Calculated properties

Formula  Space group  Case  Theory  Remark  Theoretical maximum gap around the Fermi energy [eV]  Theoretical energy gap between occupied and unoccupied states [eV]  expt.
ordered YSc0.5Ga0.5N2  C2/m, monoclinic  -  r²SCAN+D3(BJ)  -  0.984  0.984  -
Ta2BaAs2O11  R-3m, rhombohedral  -  DFT-HSE06  -  4.434  4.434  -
RhCdF6  R-3, rhombohedral  neutral F-site vacancy (V_F), 32-atom cell  DFT-PBEsol  -  1.001  0.000  -
BaTiO3  C2221  Br substituting for O (site 5 of 5), 1 in 18  DFT-PBEsol  -  2.134  0.000  BaTiO3 (P4mm): band gap = 3.2 eV (undoped)
wurtzite-derived Zn2PN3  -  Sn on the Zn site (Sn_Zn), 1 in 12  DFT-r2SCAN  -  1.605  1.605  undoped Zn2PN3 (Cmc21): band gap = 3.8 eV (powder, 295 K, diffuse reflectance)
AlIrF6  R-3, rhombohedral  Rh on the Ir site (Rh_Ir), 1 in 4  DFT-HSE06  -  3.485  3.485  -
wurtzite GaAs  -  Ta on the Ga site (Ta_Ga), 1 in 24  AM05  doubtful: the moment doesn't fit the electron count, so bands are partly filled on this k-mesh  0.525  0.000  undoped GaAs (cubic, F-43m): band gap = 1.42 eV (direct)
Tl3BO3  P6_3/m, hexagonal  -  DD-PBE0  -  2.288  2.288  -
BaCdS2  Pnma  Zn substituting for Cd, 1 in 8  HISS  doubtful: this method may have relaxed the cell to another structure than the given one  3.284  3.284  -
Cd3Pb3S5Se  P1, triclinic  neutral Pb-on-S antisite (Pb_S) (site 3 of 5), 24-atom cell  DFT (LDA)  -  0.242  0.000  -
ordered Mg0.125Zn0.875S0.125Se0.875  Cm, monoclinic  -  r²SCAN50  -  5.127  5.127  -
Fr2AgGaF6  Fm-3m  -  DFT-HSE06  -  4.794  4.794  -